First-principles data

compound & space group & system & method & result & measured \\
\hline
In2Al5P2Sb5 & Cm, No. 8 & - & GGA-PBEsol & density 4.430 g/cm³; mean distance to the nearest neighbour 2.548 Å; lattice constant a 18.54 Å; lattice constant b 4.276 Å; lattice constant c 10.53 Å; β of the conventional cell 111.6 ° & - \\
WReS4 (tungsten rhenium sulfide) & P-6m2, No. 187 & - & PBE+D3(BJ) & density 8.029 g/cm³; mean distance to the nearest neighbour 2.402 Å; lattice constant a 3.150 Å; lattice constant c 11.99 Å; mean distance from the W site to its 6 nearest neighbours 2.408 Å & - \\
Ca3Ti2SnO9 (calcium titanium tin oxide) & Amm2, No. 38 & - & GGA-PBE & density 3.462 g/cm³; mean distance to the nearest neighbour 1.989 Å; lattice constant a 3.652 Å; lattice constant b 11.83 Å; lattice constant c 10.63 Å; mean distance from the Ca site to its first shell of neighbours 2.539 Å & - \\
Hg2Sb2Te5 & P-3m1, No. 164 & - & PBE+D3(BJ) & density 8.046 g/cm³; mean distance to the nearest neighbour 3.017 Å; lattice constant a 4.302 Å; lattice constant c 16.52 Å; mean distance from the Hg site to its 6 nearest neighbours 3.025 Å & - \\
Zr4CrC2N3 & I4/mmm, No. 139 & - & r²SCAN & density 6.660 g/cm³; mean distance to the nearest neighbour 2.201 Å; lattice constant a 3.260 Å; lattice constant c 22.66 Å; mean distance from the Cr site to its 6 nearest neighbours 2.269 Å & - \\
HfSiC2 & R3m, No. 160 & - & GGA-PBEsol & density 7.339 g/cm³; mean distance to the nearest neighbour 1.965 Å; lattice constant a 3.288 Å; lattice constant c 16.72 Å; mean distance from the Hf site to its 4 nearest neighbours 2.128 Å & - \\
Ni7Sn4 & P-6m2 & - & GGA-PBE & density 8.979 g/cm³; mean distance to the nearest neighbour 2.520 Å; lattice constant a 4.260 Å; lattice constant c 10.42 Å; mean distance from the Ni site to its first shell of neighbours 2.721 Å & - \\
LiNbS3 (lithium niobium sulfide) & R3c, No. 161 & - & GGA-PBE & density 3.319 g/cm³; mean distance to the nearest neighbour 2.362 Å; lattice constant a 6.319 Å; lattice constant c 17.02 Å; mean distance from the S site to its 4 nearest neighbours 2.539 Å & - \\
Sc2AlN3 (scandium aluminum nitride) & C2/m, No. 12 & - & GGA-PBEsol & density 4.255 g/cm³; mean distance to the nearest neighbour 2.128 Å; lattice constant a 15.95 Å; lattice constant b 3.074 Å; lattice constant c 5.355 Å; β of the conventional cell 109.2 ° & - \\
Ti3Si3N8 & Pm, No. 6 & - & GGA-PBEsol & density 3.413 g/cm³; mean distance to the nearest neighbour 1.786 Å; lattice constant a 7.606 Å; lattice constant b 3.044 Å; lattice constant c 7.842 Å; β of the conventional cell 114.4 ° & - \\
intermetallic RuIrCo2 & P4/mmm, No. 123 & - & GGA-PBEsol & density 14.29 g/cm³; mean distance to the nearest neighbour 2.553 Å; lattice constant a 3.668 Å; lattice constant c 3.552 Å; mean distance from the Ru site to its 12 nearest neighbours 2.567 Å & - \\
MgHg3Se2Te2 & P3m1 & - & GGA-PBEsol & density 6.893 g/cm³; mean distance to the nearest neighbour 2.709 Å; lattice constant a 4.457 Å; lattice constant c 29.10 Å; mean distance from the Hg site to its 4 nearest neighbours 2.734 Å & - \\
intermetallic AgCuSn8 & C222, No. 21 & - & GGA-PBEsol & density 7.709 g/cm³; mean distance to the nearest neighbour 2.769 Å; lattice constant a 6.447 Å; lattice constant b 11.59 Å; lattice constant c 6.463 Å; mean distance from the Ag site to its 8 nearest neighbours 2.886 Å & - \\
SiSeCl2 & C2/m, No. 12 & - & rev-vdW-DF2 & density 3.193 g/cm³; mean distance to the nearest neighbour 2.223 Å; lattice constant a 14.56 Å; lattice constant b 3.139 Å; lattice constant c 9.070 Å; β of the conventional cell 116.8 ° & - \\
Ga3B3As2Sb4 & Cm, No. 8 & - & GGA-PBEsol & density 5.770 g/cm³; mean distance to the nearest neighbour 2.282 Å; lattice constant a 20.21 Å; lattice constant b 3.872 Å; lattice constant c 6.825 Å; β of the conventional cell 108.8 ° & - \\
zinc germanium arsenide (ZnGeAs2) & R3m, No. 160 & - & GGA-PBEsol & density 5.285 g/cm³; mean distance to the nearest neighbour 2.417 Å; lattice constant a 4.015 Å; lattice constant c 19.44 Å; shortest distance from Zn to another atom 2.381 Å & ZnGeAs2 (chalcopyrite, I-42d): density = 5.32 g/cm³ \\
ZrHfCN & P4/mmm, No. 123 & - & GGA-PBEsol & density 10.22 g/cm³; mean distance to the nearest neighbour 2.290 Å; lattice constant a 3.238 Å; lattice constant c 4.584 Å; mean distance from the Zr site to its 6 nearest neighbours 2.290 Å & - \\
ZrTi2N3 (zirconium titanium nitride) & Cmmm, No. 65 & - & GGA-PBEsol & density 6.167 g/cm³; mean distance to the nearest neighbour 2.131 Å; lattice constant a 4.354 Å; lattice constant b 13.03 Å; lattice constant c 4.346 Å & - \\
cubic K2SnBr6 & Fm-3m & - & GGA-PBE & density 3.518 g/cm³; mean distance to the nearest neighbour 2.910 Å; lattice constant a 10.85 Å; shortest distance from Sn to another atom 2.645 Å & a = 10.5 Å (J1_1 (K2PtCl6 type), diffraction); K2SnBr6 (phase not stated): density = 3.783 g/cm³ \\
GeSi3O8 & P321 & P321 order with 50% unlike pairs & r²SCAN & density 2.441 g/cm³; mean distance to the nearest neighbour 1.618 Å; lattice constant a 5.064 Å; lattice constant c 17.45 Å & - \\
ZrMoTe4 & P-6m2 & - & rev-vdW-DF2 & density 7.012 g/cm³; mean distance to the nearest neighbour 2.823 Å; lattice constant a 3.699 Å; lattice constant c 13.94 Å; mean distance from the Te site to its 3 nearest neighbours 2.823 Å & - \\
Sn3Pb3Si2 (tin lead silicide) & P3m1, No. 156 & - & GGA-PBEsol & density 6.568 g/cm³; mean distance to the nearest neighbour 2.693 Å; lattice constant a 4.491 Å; lattice constant c 14.96 Å; mean distance from the Pb site to its 4 nearest neighbours 2.824 Å & - \\
zinc-blende gallium phosphide & - & - & GGA-PBEsol & density 4.167 g/cm³; mean distance to the nearest neighbour 2.353 Å; lattice constant a 5.435 Å; mean distance from the Ga site to its 4 nearest neighbours 2.353 Å & density = 4.138 g/cm³ (cubic, 300 K), a = 5.451 Å (powder X-ray diffraction) \\
WVSe4 & P-6m2 & - & rev-vdW-DF2 & density 7.496 g/cm³; mean distance to the nearest neighbour 2.519 Å; lattice constant a 3.310 Å; lattice constant c 12.85 Å; mean distance from the V site to its 6 nearest neighbours 2.491 Å & - \\
zinc-blende indium phosphide & F-43m, No. 216 & -0.5% [110] uniaxial strain & GGA-PBEsol & density 4.777 g/cm³; mean distance to the nearest neighbour 2.542 Å; shortest distance from In to its first shell of neighbours 2.542 Å; longest distance from In to its first shell of neighbours 2.545 Å; mean transverse strain 0.140 % & unstrained InP (cubic, F-43m): density = 4.79 g/cm³ \\
Y3AlO6 (yttrium aluminum oxide) & R3, No. 146 & - & GGA-PBEsol & density 5.188 g/cm³; mean distance to the nearest neighbour 2.032 Å; lattice constant a 5.521 Å; mean distance from the Y site to its 6 nearest neighbours 2.276 Å & - \\
copper(II) sulfide (CuS) & P6_3mc, No. 186 & - & GGA-PBEsol & density 4.679 g/cm³; mean distance to the nearest neighbour 2.220 Å; lattice constant a 3.553 Å; lattice constant c 6.207 Å; mean distance from the Cu site to its 4 nearest neighbours 2.230 Å & CuS (hexagonal, P63/mmc): density = 4.6 g/cm³ (298 K) \\
TaHfW2N4 (tantalum hafnium tungsten nitride) & Cm, No. 8 & - & r²SCAN & density 15.20 g/cm³; mean distance to the nearest neighbour 2.197 Å; lattice constant a 10.15 Å; lattice constant b 5.863 Å; lattice constant c 7.667 Å; β of the conventional cell 131.4 ° & - \\
Pb2HfTiO6 (lead hafnium titanium oxide) & Fm-3m, No. 225 & +2% (001) biaxial strain & r²SCAN & density 9.126 g/cm³; mean distance to the nearest neighbour 2.159 Å; shortest distance from Ti to its first shell of neighbours 1.930 Å; longest distance from Ti to its first shell of neighbours 2.010 Å; strain normal to the (001) plane -1.284 % & - \\
carbon dioxide (CO2) & P3_121, No. 152 & P = 4 GPa & GGA-PBEsol & density 3.466 g/cm³; mean distance to the nearest neighbour 1.389 Å; shortest distance from C to another atom 1.389 Å & CO2 (cubic, Pa-3) at ambient pressure: density = 1.56 g/cm³ (194 K) \\
AuSi2Sb2 & C2/c, No. 15 & - & GGA-PBEsol & density 7.361 g/cm³; mean distance to the nearest neighbour 2.543 Å; lattice constant a 11.21 Å; lattice constant b 5.883 Å; lattice constant c 7.445 Å; β of the conventional cell 114.1 ° & - \\
Cs4BiTaH12 (cesium bismuth tantalum hydride) & P-3m1, No. 164 & - & GGA-PBE & density 4.264 g/cm³; mean distance to the nearest neighbour 2.247 Å; lattice constant a 6.418 Å; lattice constant c 10.19 Å; mean distance from the H site to its first shell of neighbours 1.970 Å & - \\